DFT results

tetragonal CaCo2As2 (I4/mmm); DFT-PBEsol; resistivity at 300 K (a) 31 μΩ cm; resistivity at 300 K (c) 17 μΩ cm
Mg3In2Se6 (R3), at 600 K; r²SCAN+rVV10; lattice thermal conductivity (a) 1.5 W/(m K); lattice thermal conductivity (b) 1.5 W/(m K); lattice thermal conductivity (c) 1.8 W/(m K)
Ba2IrCu (R3m); PBEsol with spin–orbit coupling; plasma energy (a) 1.5 eV; plasma energy (c) 2.5 eV
tetragonal Sr6Bi3O2 (I4/mmm); r²SCAN+rVV10; percent change of axes for 1 percent of volume (a) 0.33; percent change of axes for 1 percent of volume (c) 0.33
orthorhombic Na2PtSe2 (Cmc21); DFT (r2SCAN); theoretical non-polar reference's band gap 1.17 eV
monoclinic NaSmCoWO6 (P21), at 600 K; r²SCAN+U; frequency below which heat is carried (50%) 50 cm-1; frequency below which heat is carried (90%) 171 cm-1
inverse perovskite Ba3SiO; r²SCAN+rVV10; thermal expansion at 300 K (a) 3.8 ppm/K; thermal expansion at 300 K (b) 13.4 ppm/K; thermal expansion at 300 K (c) 19.0 ppm/K
SiP2S6 (R3); r²SCAN and r²SCAN+rVV10; electronic permittivity 6.49; ionic permittivity 3.63; refractive index 2.55; birefringence 0.635; reflectance below the gap 0.190; electronic polarisability 28.5 Å³ per formula unit
WN2 (P6422); DFT (r2SCAN) (remark: signs depend on the cell's orientation); ions' part of the Pockels coefficient (r41) -0.60 pm/V
Sc2Se2S (C2/m); DFT (r2SCAN); mean longitudinal polar phonon 39 meV
rhombohedral MgVO2 (R-3m), at 300 K; r²SCAN+U; median free path (heat carriers) 37 nm; median speed (heat carriers) 4.5 km/s; median lifetime (heat carriers) 7.7 ps
monoclinic Cu2GeSe3 (Cc), n-type carriers; r²SCAN with spin–orbit coupling (remark: The undoped crystal's own electrons and holes change the coefficient by 10 μV/K or more up to 10¹⁸ per cm³ at 300 K, up to 10²⁰ at 600 K and up to 10²⁰ at 900 K, and the second set's often at heavier doping and lower temperature too. Those values hang on the gap, and on giving electrons and holes the same relaxation time. r2SCAN usually makes a gap too narrow. HSE06 gives these bands a gap of 0.42 eV); highest power factor over relaxation time (300 K) 6.6 ×10¹⁰ W/(m K² s); highest power factor over relaxation time (600 K) 20 ×10¹⁰ W/(m K² s); highest power factor over relaxation time (900 K) 31 ×10¹⁰ W/(m K² s)
trigonal LuCuS2 (P3m1); DFT (r2SCAN); static permittivity 13.9
MgZn4O5 (P3m1), at 600 K; DFT (r2SCAN); lattice thermal conductivity (a) 16 W/(m K); lattice thermal conductivity (b) 16 W/(m K); lattice thermal conductivity (c) 8.5 W/(m K)
LiAlSe2 (Pna21), at 300 K; DFT (r2SCAN); lattice thermal conductivity (a) 8.9 W/(m K); lattice thermal conductivity (b) 8.5 W/(m K); lattice thermal conductivity (c) 9.8 W/(m K)
orthorhombic SrAu2P4 (Fddd), n-type carriers; r²SCAN with spin–orbit coupling (remark: The undoped crystal's own electrons and holes change the coefficient by 10 μV/K or more up to 10¹⁸ per cm³ at 300 K, up to 10²⁰ at 600 K and up to 10²⁰ at 900 K, and the second set's often at heavier doping and lower temperature too. Those values, of which some even have their sign reversed, hang on the gap, and on giving electrons and holes the same relaxation time. r2SCAN usually makes a gap too narrow. HSE06 gives these bands a gap of 0.45 eV); Seebeck coefficient at 900 K (doping 1e+18 per cm³) 60 μV/K; Seebeck coefficient at 900 K (doping 1e+19 per cm³) 34 μV/K; Seebeck coefficient at 900 K (doping 1e+20 per cm³) -158 μV/K; Seebeck coefficient at 900 K (doping 1e+21 per cm³) -112 μV/K
Li4TiO4 (Cmcm), at 300 K; DFT (r2SCAN); frequency below which heat is carried (50%) 91 cm-1; frequency below which heat is carried (90%) 242 cm-1
monoclinic RhSnS (P21/c); DFT (r2SCAN); energy of formation -0.61 eV per atom
cubic SrTiF6 (Fm-3m), n-type carriers; r²SCAN with spin–orbit coupling (remark: The electrons are so heavy that they may hop rather than move in bands, which the calculation assumes); Seebeck coefficient at 600 K (doping 1e+18 per cm³) -869 μV/K; Seebeck coefficient at 600 K (doping 1e+19 per cm³) -670 μV/K; Seebeck coefficient at 600 K (doping 1e+20 per cm³) -472 μV/K; Seebeck coefficient at 600 K (doping 1e+21 per cm³) -272 μV/K
rhombohedral AgTaO3 (R-3); DFT (r2SCAN); mean on site force constant (Ag) 44 N/m; mean on site force constant (Ta) 515 N/m; mean on site force constant (O) 220 N/m
rutile GeO2 (P42/mnm); DFT (r2SCAN); strongest Raman line 691 cm-1; strongest Raman line percent of area 85; strongest Raman line efficiency 55 ×10⁻⁹ per cm per sr; total Raman efficiency 64 ×10⁻⁹ per cm per sr; mean electronic permittivity 4.01 [lab value: electronic permittivity = 4.4 (along c)]
alpha-BiFeO3, Bi 4f7/2 level; r²SCAN+U; binding energy from the valence band top 157.11 eV
tetragonal CaSiN2 (I-42d); DFT (r2SCAN) (remark: signs depend on the cell's orientation); ions' part of the Pockels coefficient (r63) -2.15 pm/V; ions' part of the Pockels coefficient (r41) -0.67 pm/V
marcasite-type OsAs2, holes in the valence band; HSE06 with spin–orbit coupling; Seebeck coefficient at 300 K (doping 1e+18 per cm³) 613 μV/K; Seebeck coefficient at 300 K (doping 1e+19 per cm³) 415 μV/K; Seebeck coefficient at 300 K (doping 1e+20 per cm³) 227 μV/K; Seebeck coefficient at 300 K (doping 1e+21 per cm³) 80 μV/K